With r2SCAN+U, we obtain for Ca2O6VW [P21/c] a gap slope with pressure of -19.7 meV/GPa, a computed gap slope with log volume of 3.11 eV, a computed least direct gap slope with log volume of 3.80 eV, a log moment slope with log volume of 0.38 and a hydrostatic bulk modulus of 158 GPa.
Calculations on Ca2GaAlO5 [Ima2] with r2SCAN yield a gap slope with pressure of 20.4 meV/GPa, a computed gap slope with log volume of -3.03 eV, a computed least direct gap slope with log volume of -3.03 eV and a hydrostatic bulk modulus of 149 GPa.
Calculations on AgF3Ni [Pnma] with r2SCAN+U yield a gap slope with pressure of 2.8 meV/GPa, a computed gap slope with log volume of -0.29 eV, a computed least direct gap slope with log volume of -0.29 eV, a log moment slope with log volume of 0.05 and a hydrostatic bulk modulus of 103 GPa.
With r2SCAN, we obtain for lanthanum hydride oxide [P4/nmm] a gap slope with pressure of 0.0 meV/GPa, a computed gap slope with log volume of 0.00 eV, a computed least direct gap slope with log volume of 0.35 eV and a hydrostatic bulk modulus of 102 GPa.
Calculations on AgAuF6 [R-3] with r2SCAN yield a gap slope with pressure of 108 meV/GPa, a computed gap slope with log volume of -0.68 eV, a computed least direct gap slope with log volume of 0.85 eV and a hydrostatic bulk modulus of 6.3 GPa.
With r2SCAN+rVV10, we obtain for Hg2MgTe3 [Cmc21] a gap slope with pressure of 78.1 meV/GPa, a computed gap slope with log volume of -3.21 eV, a computed least direct gap slope with log volume of -3.21 eV and a hydrostatic bulk modulus of 41.0 GPa.
With r2SCAN, we obtain for KPaPdS3 [Cmcm] a gap slope with pressure of 17.7 meV/GPa, a computed gap slope with log volume of -0.64 eV, a computed least direct gap slope with log volume of -0.59 eV and a hydrostatic bulk modulus of 36.1 GPa.
With r2SCAN+U+rVV10, we obtain for BaCrSn2F8 [P-1] a gap slope with pressure of -94.1 meV/GPa, a computed gap slope with log volume of 3.71 eV, a computed least direct gap slope with log volume of 3.57 eV, a log moment slope with log volume of -0.01 and a hydrostatic bulk modulus of 39.5 GPa.
With r2SCAN+U, we obtain for Mn2NbO24P6Ti3 [R3] a gap slope with pressure of -20.9 meV/GPa, a computed gap slope with log volume of 2.73 eV, a computed least direct gap slope with log volume of 2.74 eV, a log moment slope with log volume of 0.10 and a hydrostatic bulk modulus of 131 GPa.
With r2SCAN, we obtain for Eu2Be2GeO7 [P-421m] a gap slope with pressure of 4.4 meV/GPa, a computed gap slope with log volume of -0.68 eV, a computed least direct gap slope with log volume of -0.76 eV, a log moment slope with log volume of 0.13 and a hydrostatic bulk modulus of 153 GPa.
Calculations on cesium europium tribromide [Pnma] with r2SCAN+rVV10 yield a gap slope with pressure of 63.9 meV/GPa, a computed gap slope with log volume of -1.24 eV, a computed least direct gap slope with log volume of -1.24 eV, a log moment slope with log volume of 0.00 and a hydrostatic bulk modulus of 19.4 GPa.
With r2SCAN+U, we obtain for inverse spinel nickel gallium oxide [Imma] a gap slope with pressure of 23.7 meV/GPa, a computed gap slope with log volume of -5.03 eV, a computed least direct gap slope with log volume of -5.03 eV, a log moment slope with log volume of 0.01 and a hydrostatic bulk modulus of 212 GPa.
With r2SCAN, we obtain for B11Ba4FO20 [Cmc21] a gap slope with pressure of 68.5 meV/GPa, a computed gap slope with log volume of -4.22 eV, a computed least direct gap slope with log volume of -4.30 eV and a hydrostatic bulk modulus of 61.6 GPa.
With r2SCAN, we obtain for C3Ca3Se [P-6m2] a gap slope with pressure of -6.5 meV/GPa, a computed gap slope with log volume of 0.41 eV, a computed least direct gap slope with log volume of -0.96 eV and a hydrostatic bulk modulus of 63.3 GPa.
With r2SCAN, we obtain for CdO [P42/mnm] a gap slope with pressure of 13.6 meV/GPa, a computed gap slope with log volume of -1.08 eV, a computed least direct gap slope with log volume of -1.08 eV and a hydrostatic bulk modulus of 79.4 GPa. In the lab, CdO (Fm-3m) shows a bulk modulus of 150 GPa (powder, high-pressure X-ray diffraction).
Calculations on C13H11NO4 [P-1] with r2SCAN+rVV10 yield a gap slope with pressure of -85.3 meV/GPa, a computed gap slope with log volume of 1.02 eV, a computed least direct gap slope with log volume of 1.02 eV and a hydrostatic bulk modulus of 12.0 GPa.